Crystal	Symmetry	Case	Functional	Remark	Result	lab value
wurtzite ZnS (10-10) surface	-	film thickness 6.6 Å	PBEsol	-	E_surf 0.46 J m⁻²	-
Zn8Ag5	No. 217	Al_Zn (12-fold site), 1/16 substitution	LDA	doubtful: the k-mesh, or the interpolation on it, may be too coarse	density of states within about 0.4 eV of the Fermi energy 0.166 states/eV per atom	-
Mo2WSi6 (001) surface	No. 21	film thickness 13.2 Å	r²SCAN+rVV10+SOC	doubtful: it includes the strain energy of another functional's geometry	E_surf 2.32 J m⁻²	-
Nb3As	No. 223	-	PBEsol+SOC	-	density of states within about 0.4 eV of the Fermi energy 0.725 states/eV per atom	-
WTaSSe3	No. 156	Fe_W, 1/4 substitution	HSE06	-	net spin magnetic moment per cell 3.972 μ_B; maximum spin magnetic moment on a single atom 3.557 μ_B	-
In2Na (10-11) surface	No. 191	film thickness 5.5 Å	PBE+D3	-	density of states within about 0.2 eV of the Fermi energy 0.710 states/eV per atom	-
SnPt2Se6	P-3m1	P substituting for Se (site 1 of 3), 1 in 24	r²SCAN+D3(BJ)	-	density of states within about 0.4 eV of the Fermi energy 0.130 states/eV per atom	-
L11 CuPt	No. 166	-	r²SCAN	-	density of states within about 0.2 eV of the Fermi energy 0.401 states/eV per atom; mean Fermi velocity ⟨vF⟩ 7.895 10⁵ m/s	-
AcH2	Fm-3m	(111) surface, 6.7 Å film	LDA+SOC	-	WF 2.52 eV	-
MoPt2	Immm	(010) surface, 5.9 Å film	PET-MAD-S 1.6 (machine-learned potential)	-	E_surf 2.98 J m⁻²	-
NbWS3Se	C2/m	sheet, 1 layer	PBE+D3(BJ)	-	formation energy -0.84 eV/atom	-
GeSiO4 (100) surface	No. 113	film thickness 6.5 Å	HSEsol	-	theoretical minimum vertical band gap 4.900 eV	-
BiAgS2 (11-20) surface	No. 166	film thickness 8.0 Å	PBEsol	-	E_surf 0.49 J m⁻²	-
Ni3Fe	No. 225	-	LDA	-	density of states within about 0.4 eV of the Fermi energy 1.410 states/eV per atom; spin polarization P close to the Fermi level -44.68 %; maximum spin magnetic moment on a single atom 2.785 μ_B	Ni3Fe (Pm-3m): ordered moment = 2.75 μB (for Fe, neutron diffraction)
MoWTa	No. 65	-	PBE	-	formation energy -0.08 eV/atom	-
BiSbSe2Te	R3m	sheet, 2 layers	PBEsol	-	CBM effective mass 0.10 m_e	-
CaMgH4	P21/m	(100) surface, 11.5 Å film	PBE+D4	-	CBM depth below vacuum 3.21 eV	-
Ga2AlSb3	Imm2	(010) surface, 19.5 Å film	PBE	doubtful: it includes the strain energy of another functional's geometry	E_surf 0.46 J m⁻²	-
1T-TaS2	P-3m1	sheet, 4 layers	r²SCAN+D3(BJ)	-	cleavage energy 0.49 J m⁻²	-
NbWS2Se2	No. 156	V_Se⁰ (next to 3 Nb), relative to the pure elements, supercell of 24 atoms	optB86b-vdW	doubtful: it includes the strain energy of another functional's geometry	formation energy 2.14 eV	-
AlGaIn3As5	No. 8	In_As⁰ (next to 3 Al and 1 In), 30-site supercell	r²SCAN	doubtful: the moment doesn't fit the electron count, so bands are partly filled on this k-mesh	net spin magnetic moment per cell 1.092 μ_B; maximum spin magnetic moment on a single atom 0.172 μ_B	-
zinc-blende SnGe	-	-	PBEsol	doubtful	density of states within about 0.2 eV of the Fermi energy 0.043 states/eV per atom	-
NbTaHfC3	No. 156	Sc_Ta, 1/4 substitution	r²SCAN	-	density of states within about 0.4 eV of the Fermi energy 0.242 states/eV per atom	-
TlNi2S2	No. 139	Fe_Ni, 1/10 substitution	PBEsol	-	lattice constant a 3.707 angstrom; lattice parameter c 12.63 angstrom; mean dopant–neighbour distance over the 4 closest atoms 2.190 angstrom; per-atom volume change ΔV/V0 0.205 %	-
WS2	-	V_W⁰ in a sheet, 36-site supercell	PBEsol	-	VBM depth below vacuum 5.57 eV	-
Sn3TiS8	No. 166	P_S (next to 2 Sn and 1 Ti), 1/16 substitution	rSCAN	-	net spin magnetic moment per cell 1 μ_B; maximum spin magnetic moment on a single atom 0.334 μ_B	-
W2NbS6	No. 8	isolated sheet, layer number N = 1	rVV10	-	formation energy -0.90 eV/atom	-
SiSe2	No. 72	V_Se⁰, supercell size: 36 atoms, chemical potential limit: Si-rich	r²SCAN	doubtful: it includes the strain energy of another functional's geometry	formation energy 1.43 eV	-
MoGeSi (110) surface	No. 107	film thickness 4.6 Å	rev-vdW-DF2	doubtful: it includes the strain energy of another functional's geometry	E_surf 2.06 J m⁻²	-
beta-NiAl	-	Ga_Al, 1/16 substitution	LDA	-	density of states within about 0.4 eV of the Fermi energy 0.449 states/eV per atom	-
CdPbF4	No. 166	Ga_Pb, doped with 25% gallium	PBE	-	mean dopant–neighbour distance over the 8 closest atoms 2.341 angstrom; per-atom volume change ΔV/V0 0.468 %	-
TiTa2C3	No. 164	B_C (next to 3 Ta and 3 Ti), 1/12 substitution	PBE	-	density of states within about 0.4 eV of the Fermi energy 0.311 states/eV per atom	-